{"formula": "high quartz (SiO₂)", "case": "-1.5% uniaxial strain parallel to [11̄00]", "xc": "GLLB-SC", "calculated band gap [eV]": 9.69, "lab value": "unstrained SiO2 (phase not stated): band gap 9.0 eV (300 K)"}
{"formula": "trigonal MoSSe", "sg": "No. 164", "case": "+3% uniaxial strain parallel to [0001]", "xc": "PBE+D3(BJ)", "energy relative to the unstrained cell [meV/atom]": 2.424, "uniaxial stress, positive in tension [GPa]": 1.471}
{"formula": "monoclinic KYAg₈", "sg": "No. 12", "case": "-4.5% biaxial strain in (001), no Poisson relaxation", "xc": "MACE-MPA-0 (machine-learned potential)", "energy relative to the unstrained cell [meV/atom]": 34.96, "mean in-plane stress, positive in tension [GPa]": -6.126}
{"formula": "tetragonal PbCaZr₂O₆", "sg": "No. 121", "xc": "DFT-PBEsol", "remark": "doubtful", "electron effective mass [m_e]": 0.50}
{"formula": "monoclinic Ge₅HfN₈", "sg": "No. 6", "xc": "DFT-PBEsol", "density [g/cm³]": 5.865, "mean distance to the nearest neighbour [Å]": 1.859, "lattice constant a [Å]": 8.100, "lattice constant b [Å]": 3.147, "lattice constant c [Å]": 8.176, "β of the conventional cell [°]": 117.4}
{"formula": "SrPbTi2O6", "sg": "I-42m", "case": "+3% biaxial strain in the (001) plane", "xc": "DFT-PBEsol", "energy relative to the unstrained cell [meV/atom]": 19.78, "mean in-plane stress, positive in tension [GPa]": 8.918}
{"formula": "cubic Cr₆SiAs", "sg": "No. 200", "xc": "DFT-r2SCAN", "remark": "doubtful: it includes the strain energy of another functional's geometry", "formation energy [eV/atom]": -0.02}
{"formula": "Sc2GaAlO6", "sg": "P-6m2", "xc": "SevenNet-l3i5 (machine-learned potential)", "shear modulus (Hill average) [GPa]": 85.61, "Young's modulus (Hill average) [GPa]": 222.7, "elastic constant C11 [GPa]": 287.5, "elastic constant C12 [GPa]": 143.7, "elastic constant C13 [GPa]": 136.8, "elastic constant C33 [GPa]": 267.2}
{"formula": "cubic NaCsGeH₆", "sg": "No. 216", "xc": "DFT-PBEsol", "volume [Å³/atom]": 15.2}
{"formula": "CoCd", "sg": "P-6m2", "xc": "optB86b-vdW", "magnetic moment [μB/atom]": 0.72}
{"formula": "trigonal AlGa₃N₂P₂", "sg": "No. 156", "case": "+2.4% biaxial strain in (0001), no Poisson relaxation", "xc": "DFT (LDA)", "remark": "doubtful: it includes the strain energy of another functional's geometry", "energy relative to the unstrained cell [meV/atom]": 24.54}
{"formula": "LiZnP", "sg": "F-43m", "xc": "CHGNet 0.3.0 (machine-learned potential)", "remark": "without LO-TO splitting", "highest zone-center phonon [cm-1]": 197, "lab value": "highest zone-centre phonon 363 cm⁻¹ (Raman scattering)"}
{"formula": "orthorhombic FePI", "sg": "No. 31", "xc": "DFT-r2SCAN", "transverse speed of sound in a polycrystal [km/s]": 3.167, "elastic Debye temperature [K]": 395.5}
{"formula": "wurtzite MnTe", "sg": "P63mc", "case": "at 3 GPa", "xc": "DFT-PBE", "density [g/cm³]": 4.974, "mean distance to the nearest neighbour [Å]": 2.704, "shortest distance from Mn to another atom [Å]": 2.704, "lab value": "MnTe (α, NiAs type, P63/mmc) at ambient pressure: density 6.08 g/cm³ (293 K, X-ray unit cell volume)"}
{"formula": "cubic TiRu", "sg": "No. 221", "case": "same cell size and shape as ZrRu", "xc": "rSCAN", "density of states within about 0.2 eV of the Fermi level [states/eV per atom]": 0.239, "mean Fermi velocity [10⁵ m/s]": 5.975}
{"formula": "TiSn3O8", "sg": "C222", "xc": "SevenNet-l3i5 (machine-learned potential)", "formation energy [eV/atom]": -1.92}
{"formula": "Li2MnN2", "sg": "P-3m1", "case": "+1.5% uniaxial strain along [1-100], other dimensions held", "xc": "PET-OMat-S (machine-learned potential)", "remark": "without LO-TO splitting", "highest zone-center phonon [cm-1]": 655}
{"formula": "cubic MgAuAl", "sg": "No. 216", "xc": "DFT-PBE", "density of states within about 0.2 eV of the Fermi level [states/eV per atom]": 0.409, "mean Fermi velocity [10⁵ m/s]": 10.08}
{"formula": "GeBiSbTe₄", "case": "2D sheet", "xc": "DFT-PBEsol", "remark": "doubtful", "ionization potential [eV]": 5.24}
{"formula": "24R-ZnS", "case": "+2% uniaxial strain parallel to [0001]", "xc": "CHGNet 0.3.0+D3(BJ) (machine-learned potential)", "energy relative to the unstrained cell [meV/atom]": 2.179, "uniaxial stress, positive in tension [GPa]": 1.636}
{"formula": "trigonal NbAlN₂", "sg": "No. 164", "xc": "DFT-PBEsol", "density of states within about 0.2 eV of the Fermi level [states/eV per atom]": 0.261}
{"formula": "GeMgSeTe", "sg": "P4/mmm", "xc": "DFT-PBEsol", "remark": "without LO-TO splitting", "highest zone-center phonon [cm-1]": 257}
{"formula": "hexagonal WAl₂", "sg": "No. 194", "xc": "MACE-MPA-0 (machine-learned potential)", "volume [Å³/atom]": 17.2}
{"formula": "monoclinic CoBiTe", "sg": "No. 10", "case": "under uniaxial strain of +2.4% in the [100] direction, other dimensions fixed", "xc": "DFT (LDA)", "density of states within about 0.2 eV of the Fermi level [states/eV per atom]": 0.587}
{"formula": "NbP", "sg": "I41md", "case": "-1% uniaxial strain along [110]", "xc": "PET-OMAD-S (machine-learned potential)", "volume [Å³/atom]": 15.5}
{"formula": "monoclinic InGa₆AlN₈", "sg": "No. 6", "case": "+1% biaxial strain in (010), no Poisson relaxation", "xc": "PET-OMat-S (machine-learned potential)", "energy relative to the unstrained cell [meV/atom]": 2.922, "mean in-plane stress, positive in tension [GPa]": 3.801}
{"formula": "cubic LiCdAuSn", "sg": "No. 216", "xc": "DFT-PBEsol", "elastic constant C44 [GPa]": 30.55, "Poisson's ratio (Hill average)": 0.429}
{"formula": "rhombohedral TaSi₄C₅", "sg": "No. 160", "xc": "PET-OMat-S (machine-learned potential)", "bulk modulus [GPa]": 201}
{"formula": "cuprite Cu₂O", "case": "ε_biax = +2.4% in the (001) plane", "xc": "DFT-PBEsol", "remark": "doubtful", "strain normal to the (001) plane [%]": -4.203}
{"formula": "tetragonal Ca₂CdCuS₄", "sg": "No. 123", "xc": "PET-OMAD-S (machine-learned potential)", "formation energy [eV/atom]": -1.14}
{"formula": "cubic Pb₂TaTiO₆", "sg": "No. 225", "xc": "DFT-PBEsol", "density [g/cm³]": 9.691, "mean distance to the nearest neighbour [Å]": 2.154, "lattice constant a [Å]": 7.972, "mean distance from the Pb site to its 12 nearest neighbours [Å]": 2.819}
{"formula": "Ta3Nb3In2", "sg": "Pmm2", "xc": "DFT-PBEsol", "calculated band gap [eV]": 0.00}